MgPbSSe (space group R3m, No. 160); HSE06@PBE; calculated minimum direct band gap 2.766 eV
InCuS2 (space group P3m1); PET-OMAD-S (machine-learned potential); heat of formation -0.4 eV atom⁻¹ [experiment: InCuS2 (I-42d): formation enthalpy = -0.5744 eV/atom]
ordered Zr0.5Ti0.5N (space group C2/m, No. 12); DFT-PBEsol; mean density of states in a window of roughly ±0.4 eV centred on E_F 0.379 states/eV per atom
ordered Pt3Sb0.5P0.5 (space group I4mm, No. 107); DFT-PBE; mass density 16.56 g/cm3; nearest-neighbor distance averaged over all atoms 2.638 angstrom; unit cell dimension a 3.956 angstrom; unit-cell parameter c 16.96 angstrom; avg. NN distance at the P site (12 neighbors) 2.908 angstrom
sodium scandium tetrafluoride (space group R-3m, No. 166); DFT-PBEsol; incompressibility 66 GPa
Ge4NbTi3 (space group Pmmm, No. 47); DFT-PBE; mean density of states in a window of roughly ±0.2 eV centred on E_F 0.576 states/eV per atom
In2PbS2Te2 (space group R3m, No. 160); rev-vdW-DF2; average volume per atom 28 Å³ per atom
SC16 GaAs (space group Pa-3), +3% biaxial strain in the (111) plane; MACE-MPA-0+D3(BJ) (machine-learned potential); energy relative to the unstrained structure 13.07 meV atom⁻¹; avg. in-plane stress (+ = tension) 3.159 GPa
AgAuIn2Pd2 (space group P3m1, No. 156), -0.8% equibiaxial strain in (11-20); DFT-PBEsol; mean density of states in a window of roughly ±0.2 eV centred on E_F 0.384 states/eV per atom; energy relative to the unstrained structure 1.404 meV atom⁻¹; avg. in-plane stress (+ = tension) -1.616 GPa
CoFeNi (space group I4mm, No. 107); MACE-MPA-0 (machine-learned potential); stiffness matrix element C44 106.4 GPa; VRH Poisson's ratio 0.317; polycrystalline longitudinal sound velocity 5.619 km s⁻¹; polycrystalline transverse sound velocity 2.906 km s⁻¹; Debye characteristic temperature from elastic data 431.9 K [experiment: CoFeNi (alloy, Fm-3m): Poisson's ratio = 0.34 (isotropic average from single-crystal sound velocities)]
Al3Ta3N8 (space group P-6); SevenNet-l3i5 (machine-learned potential); average volume per atom 14 Å³ per atom
AlGaIn2S6 (space group P-6m2, No. 187); DFT-PBEsol (remark: without LO-TO splitting); highest optical phonon frequency at Γ 443 cm-1
AlC2LiO6 (space group R-3, No. 148); MACE-MPA-0 (machine-learned potential); average volume per atom 9 Å³ per atom
MnNiO3 (space group R3, No. 146); PBEsol+U; magnetic moment per atom 0.4 μB/atom [experiment: MnNiO3 (R-3): saturation moment per atom = 0.152 μB (0 K)]
Li2NO2P (space group Cmc2_1, No. 36), +2% equibiaxial strain in (010); DFT (r2SCAN) (remark: without LO-TO splitting); highest optical phonon frequency at Γ 1089 cm-1
Hf2SiRuN4 (space group Pmmm); DFT-PBE; mass density 10.54 g/cm3; nearest-neighbor distance averaged over all atoms 2.075 angstrom; unit cell dimension a 3.006 angstrom; cell length b 4.294 angstrom; unit-cell parameter c 6.619 angstrom; avg. NN distance at the Si site (6 neighbors) 2.003 angstrom